Calculated properties

[HSE06 hybrid DFT] Sr2Bi2O7 (C2/m): computed band gap = 2.6 eV
[GFN1-xTB (tight binding)] GaAlB6N8 (Pmm2), at 1 GPa: computed band gap = 0.8 eV
[DFT (PBEsol)] IrSn4 (Ccce, #68), uniaxial [001] strain of -2%: computed band gap = 0.0 eV; vs experimental value: unstrained IrSn4 (I41/acd): band gap = 0 eV (a metal, no gap)
[HSE06+D3(BJ)] ZrTi2SnS8 (P2, #3), in the unit cell of ZrTi2SnSe8: computed band gap = 0.9 eV
[HSE06+D3] AuCl3 (P21/c), at 2 GPa: computed band gap = 2.4 eV
[HSE06 hybrid DFT] TaTi3Si4C8 (R3m, #160), at a pressure of 2 GPa: computed band gap = 0.0 eV
[DFT (PBEsol)] MgPb3SnSe5 (R3m, #160), in the unit cell of MgPb3SnS5: computed band gap = 0.0 eV
[PBEsol+DMFT] Mn23Si6 (Fm-3m, #225), at a pressure of 1.5 GPa: computed band gap = 0.0 eV
[PBEsol+DMFT] VCr2InB4 (Pmmm): computed band gap = 0.0 eV
[r2SCAN meta-GGA] Ga2Al5As7 (R3m): computed band gap = 1.6 eV
[r2SCAN meta-GGA] La6Mn2InGaS14 (P3, #143), in the ferromagnetic phase: computed band gap = 1.6 eV
[PBEsol+DMFT] Fe2Pt3Ni2 (C2/m, #12): computed band gap = 0.0 eV
[HSE06 hybrid DFT] Ag7AuGa2Sb (Cm, #8): computed band gap = 0.0 eV
[HSEsol] HfAlGa2 (P4/mmm): computed band gap = 0.0 eV
[LAK] G-phase MnAl12, (001) plane strained biaxially by +1.5%: computed band gap = 0.0 eV
[HSE06 hybrid DFT] AgSc2CSn (P4/mmm), on the lattice of MgSc2CSn: computed band gap = 0.0 eV
[HSE06 hybrid DFT] Na5Co2S4Br (I4mm, #107): computed band gap = 3.6 eV
[r2SCAN+rVV10] h-BN (P63/mmc): computed band gap = 4.1 eV; vs experimental value: band gap = 5.9 eV (hexagonal, direct)
[HSE06@PBE] cooperite (PtS), (001) plane strained biaxially by +0.75%: computed band gap = 1.6 eV; vs experimental value: unstrained PtS (P42/mmc): optical gap = 0.8 eV (300 K, direct)
[r2SCAN+SOC] Sr2Cu2BiSb (P-4m2, #115): computed band gap = 0.0 eV
[HSE06 hybrid DFT] Pt3Ag2Cu2 (C2/m): computed band gap = 0.0 eV
[CAM-B3LYP] Zn4SSe3 (Pmc2_1, #26): computed band gap = 5.2 eV
[GAM] YSc7N8 (R-3m, #166): computed band gap = 0.0 eV
[r2SCAN meta-GGA] Ti2PtNiSi2 (R3m), +2.4% uniaxial strain along [11-20], other dimensions held: computed band gap = 1.0 eV
[CAM-B3LYP] Zr2Hf2S7Se (Cm, #8), at a pressure of 8 GPa: computed band gap = 3.2 eV
[HSE03] CuHg2InS4 (Cm, #8): computed band gap = 0.5 eV
[HSE06+D3(BJ)] SeO3 (P-421c), at 2 GPa: computed band gap = 4.3 eV
[evGW0@r2SCAN] CaBi2S4 (I422, #97): computed band gap = 1.0 eV
[rVV10] MgS (Cmcm, #63): computed band gap = 2.7 eV
[HSE06 hybrid DFT] delta2-MoN: computed band gap = 0.0 eV; vs experimental value: MoN (hexagonal, ordered, P63mc): band gap = 0 eV (a metal, no gap)
[HSE03] Nb3Ru4In (R-3m, #166): computed band gap = 0.0 eV
[HSE06 hybrid DFT] Be3CdS4 (P-43m): computed band gap = 4.2 eV